Calculated properties

compound & symmetry & method & mean atomic volume [A^3/atom] & measured \\
\hline
Mg2ZnTeO6 & P-1 & PBE0 & 11.2 & - \\
tetragonal MoOCl$_4$ & I4 & r2SCAN+D4 & 23.7 & - \\
hexagonal Al$_2$IrZr$_3$Hf$_3$ & P-62m & r²SCAN & 20.5 & - \\
Tl2ZnAlTe5 & Imm2 & r2SCAN+rVV10 & 32.1 & - \\
LuPb2 & P6222 & r²SCAN & 27.6 & LuPb2 (I4/mmm): volume = 30.03 Å³/atom (diffraction) \\
rhombohedral ZrZnN$_2$ & R-3m & r2SCAN+D4 & 12.3 & - \\
orthorhombic PbS & Pnma & r2SCAN+rVV10 & 26.2 & PbS (Fm-3m): volume = 26.15 Å³/atom (diffraction) \\
rhombohedral Ca$_2$H$_2$Te$_3$ & R-3m & r2SCAN+rVV10 & 28.1 & - \\
tetragonal ordered Ge$_{0.5}$Si$_{0.5}$S$_2$ & P-42c & r2SCAN+D4 & 21.6 & - \\
tetragonal Al$_2$TiSi & I-4m2 & r²SCAN & 14.6 & - \\
Lu2O2Se & P-3m1 & HSE06 & 16.3 & - \\
monoclinic CdHg$_2$Cl$_4$ & C2/m & HSE06+D3 & 25.8 & - \\
InSeCl & Cm & HSE06+D3 & 25.4 & - \\
monoclinic Zn$_2$Cu$_4$Pd & C2/m & r²SCAN & 12.5 & - \\
tetragonal AuRbO & I4/mmm & r²SCAN & 24.1 & - \\
ThH2Br2 & P63mc & optB86b-vdW & 19.4 & - \\